DFT results

LaAgSb (P63/mmc) by PBEsol -> volume 26 Å³/atom
CsGeFBr$_2$ (P2$_1$/m, No. 11) by r2SCAN -> volume 30 Å³/atom
1T-tin(IV) selenide (P$\bar{3}$m1, No. 164), uniaxial strain ∥ [0001]: +2% by PET-MAD-S 1.6+D3(BJ) (machine-learned potential) -> volume 27 Å³/atom; vs experimental value: unstrained SnSe2 (P-3m1): volume = 25.73 Å³/atom (diffraction)
B2 ruthenium monoaluminide, biaxially strained by +1% in the (110) plane by LDA -> volume 13 Å³/atom; vs experimental value: unstrained RuAl (Pm-3m): volume = 13.39 Å³/atom (diffraction)
Cs$_2$SeF$_2$Cl$_4$ (I4/mmm, No. 139), uniaxial strain ∥ [110]: +2.25% by PET-MAD-S 1.6 (machine-learned potential) -> volume 29 Å³/atom
CaMoN2 (P63/mmc) by PBEsol -> volume 11 Å³/atom
Ca2LaTaO6 (R-3) by r2SCAN+rVV10 -> volume 14 Å³/atom
Na$_3$H$_2$At (I4/mmm, No. 139), biaxially strained by -1% in the (001) plane by r2SCAN -> volume 21 Å³/atom
ordered Zr$_{0.5}$Ti$_{0.5}$MoSi (P4mm, No. 99) by PBEsol -> volume 16 Å³/atom
Si3C (R3m), at 10 GPa by LDA -> volume 13 Å³/atom
LaRhF$_6$ (R$\bar{3}$, No. 148) by SevenNet-0 (machine-learned potential) -> volume 17 Å³/atom
bismuth triselenide (R$\bar{3}$c, No. 167) by PET-OMAD-S (machine-learned potential) -> volume 31 Å³/atom; vs experimental value: Bi2Se3 (R-3m): volume = 28.38 Å³/atom (diffraction)
ordered Ta$_{0.5}$Nb$_{0.5}$Bi (Pmm2, No. 25) by PBEsol -> volume 22 Å³/atom
aluminium phosphide (P$\bar{6}$m2, No. 187) by r2SCAN+D3(BJ) -> volume 16 Å³/atom
KAlSbH (R3m, No. 160), biaxially strained by -2% in the (0001) plane by WC -> volume 25 Å³/atom
Mg3NSb (Pm-3m), at 15 GPa by r2SCAN -> volume 14 Å³/atom
BaPdAgGa (R3m, No. 160) by r2SCAN -> volume 25 Å³/atom
MnCo$_2$Sn (Fm$\bar{3}$m, No. 225) by PBEsol -> volume 13 Å³/atom; vs experimental value: volume = 13.57 Å³/atom (diffraction)
CdHgZn3S3Te2 (Cm) by Stillinger-Weber (force field) -> volume 25 Å³/atom
magnesium telluride (F$\bar{4}$3m, No. 216) by PET-MAD-S 1.6 (machine-learned potential) -> volume 34 Å³/atom; vs experimental value: MgTe (P63mc): volume = 32.42 Å³/atom (diffraction)
BaPdAs (P-6m2) by r2SCAN-L -> volume 26 Å³/atom
ordered Ga$_{0.75}$Al$_{0.25}$Sb$_{0.5}$As$_{0.5}$ (Fmm2, No. 42) by WC -> volume 26 Å³/atom
Cs3RbTe2 (P-4m2), -1.5% biaxial strain in the (001) plane by r2SCAN+D3(BJ) -> volume 56 Å³/atom
CdAlInSeTe$_3$ (P1, No. 1) by LDA -> volume 30 Å³/atom